Benchmark for hanawaltite (Hg7O3Cl2)

### Volume
| source | value | notes |
|---|---|---|
| hybrid DFT (HSE06) | 23.69 Å³/atom | calculated |
| CHGNet 0.3.0 (machine-learned potential) | 25.46 Å³/atom | calculated |
| DFT (r2SCAN) | 22.74 Å³/atom | calculated |
| r²SCAN+D4 | 22.27 Å³/atom | calculated |
| DFT (PBEsol) | 22.11 Å³/atom | calculated |
| lab | 22.02 Å³/atom | diffraction |
| lab | 22.09 Å³/atom | diffraction |